Formula  Space group  System  experiment  Functional  Remark  Volume [Å³ per atom]
tetragonal AgCuHgSnTe4  #82  -  -  optPBE-vdW  -  33.6
tetragonal Zr2TaC2N  #139  -  -  HISS  -  11.9
tetragonal KRbMg2Sb2  #99  -  -  PBEsol+D3(BJ)  -  30.6
orthorhombic CdP2  -  -  volume 23.07 Å³/atom (diffraction)  SevenNet-0 (machine-learned potential)  -  24.1
tetragonal BaAuIn3  #107  -  -  r2SCAN meta-GGA  -  27.9
orthorhombic RbKAu2SeS  #38  biaxially strained by +1% in the (001) plane  -  SCAN+rVV10  -  29.6
hexagonal AgAuAl2O4  #187  +2% strain applied along the [0001] axis  -  r2SCAN meta-GGA  -  11.2
monoclinic VW  #11  -  -  r2SCAN meta-GGA  -  14.6
monoclinic Rb2PdCdHgCl8  #8  -  -  mBEEF  -  30.0
monoclinic La4S2TeSeH4  #12  biaxially strained by +0.8% in the (001) plane  -  DFT (PBEsol)  -  19.1
tetragonal TaMnRu2  #123  -  -  MACE-MPA-0 (machine-learned potential)  -  14.8
cubic Mn2CoAl  #216  -0.5% strain applied along the [001] axis  -  DFT (PBEsol)  doubtful  11.2